First-principles data

HSE06 predicts that Ba2PF in R-3m has a calculated band gap of 1.74 eV.
r2SCAN gives magnesium hafnium oxide (Mg3Hf5O13) in R-3 a calculated band gap of 4.31 eV.
r2SCANh predicts that K8PdTa7O23F in P4mm has a calculated band gap of 1.43 eV.
HSE06 gives K2Si3O7 in Cmc21 a calculated band gap of 6.25 eV.
r2SCAN predicts that Mg2RuSi2 in C2/m has a calculated band gap of 0.00 eV.
In experiments on BaTiO3 (Pm-3m), the band gap is 3.41 eV (thermal gap from high-temperature equilibrium conductivity (above 600 C), conductivity minimum vs PO2). HSE06 gives cubic barium titanium oxide a calculated band gap of 3.26 eV.
Measurements on LaVO4 (monoclinic monazite, P21/c) find a band gap of 3.5 eV (powder). HSE06 predicts that tetragonal LaVO4 in I41/amd has a calculated band gap of 4.68 eV.
HSE06 gives potassium sodium hafnium telluride (K3NaHf2Te6) in C2/m a calculated band gap of 1.77 eV.
evGW0 gives Sn6SiO8 in P6_3mc a calculated band gap of 3.34 eV.
r2SCAN+D4 gives Ge16IF31 in P1 a calculated band gap of 4.05 eV.
HSE06 predicts that Ac4TeSeS4 in Pmma has a calculated band gap of 3.11 eV.
r2SCAN predicts that RhTaO4 in I41md has a calculated band gap of 1.33 eV.
r2SCANh gives Ti15Sn4WO40 in P1 a calculated band gap of 1.11 eV.
HSE06 gives Mg2Ga4O2S5Cl2 in P-3m1 a calculated band gap of 1.32 eV.
HSE06 gives titanium vanadium oxide (TiV9O25) in P-1 a calculated band gap of 1.93 eV.
DD-r2SCANH predicts that LiC6H4O3N·H2O in P2_1/c has a calculated band gap of 5.53 eV.
r2SCAN gives magnesium manganese gallium nitride (MgMnGa2N4) in Pmn2_1 a calculated band gap of 0.00 eV.
GW (G0W0 from r2SCAN) predicts that KNdTe2 in R-3m (start: r²SCAN) (remark: 4f levels left out) has a calculated band gap of 2.66 eV.
GW (G0W0 from r2SCAN) gives KTiON in Pca21 a calculated band gap of 4.31 eV.
HSE06 predicts that copper magnesium indium sulfide (Cu2MgIn2S5) in Cm has a calculated band gap of 1.30 eV.
HSE06 predicts that ScBe4C2N in R3m has a calculated band gap of 1.27 eV.
As measured, PbO (tetragonal alpha-PbO, P4/nmm) has a band gap of 1.9 eV (optical measurement). HSE06 predicts that plumbous oxide in Pnma has a calculated band gap of 2.55 eV.
HSE06 predicts that GaTeI in P2_1/c has a calculated band gap of 2.53 eV.
HSE06 gives scandium tantalum oxide (ScTa5O14) in C2 a calculated band gap of 4.35 eV.